Calculated properties

crystal, symmetry, theory, remark, magnetization M [Bohr magnetons per atom], lab value
B2CCo2Er, "I4/mmm, no. 139", r2SCAN, 4f moments left out, 0.00, "saturation moment per atom 1.167 μB (polycrystal, in a saturating field, 1.4 K, high-field magnetization)"
cinnabar cadmium telluride, -, HSE06+D3, -, 0.00, -
Co3Ge2Mn3Si, "P-62m, no. 189", r2SCAN, -, 1.55, -
MoO6Sn2Ta, "Fm-3m, no. 225", r2SCAN+U, -, 0.00, -
CaLi2SiTe4, "I-42m, no. 121", r2SCAN+rVV10, -, 0.00, -
Mo2S2Se4Si, "P-3m1, no. 164", r2SCAN+rVV10, -, 0.00, -
ZrNH, P-62m, r2SCAN, -, 0.00, -
molybdenum(VI) oxide, "P212121, no. 19", HSE06, -, 0.00, -
In27Rb8Sb19, "R3m, no. 160", r2SCAN+rVV10, -, 0.00, -
BaCaHP, "R3m, no. 160", r2SCAN+rVV10, -, 0.00, -
ordered Ga0.5Al0.5F3, "P312, no. 149", r2SCAN, -, 0.00, -
NiF3, Fd-3m, r2SCAN, -, 0.25, -
AuY, "Cmcm, no. 63", r2SCAN, -, 0.00, -
ordered Mg0.5Zn0.5SiAs2, "I-4, no. 82", r2SCAN, -, 0.00, -
radium bromide, "Fm-3m, no. 225", r2SCAN, -, 0.00, -
HfWN3, R-3, PBEsol, -, 0.00, -
InPS4, "I-4, no. 82", r2SCAN+rVV10, -, 0.00, -
MgRu3Sc4, "Im-3m, no. 229", r2SCAN, -, 0.00, -
NaO6ScTi2, "Pmc21, no. 26", PBE0, -, 0.00, -
La5Ru4P4O6, I4/mmm, r2SCAN, -, 0.00, -
Li2S2Sn, "P-3m1, no. 164", r2SCAN, -, 0.00, -
UWO6, P1, r2SCAN+U, -, 0.00, -
Cr3O6V, "R32, no. 155", r2SCAN+U+rVV10, -, 0.00, -
NbO3Ra, "Pm-3m, no. 221", r2SCAN, the magnetic order is undecided, 0.03, -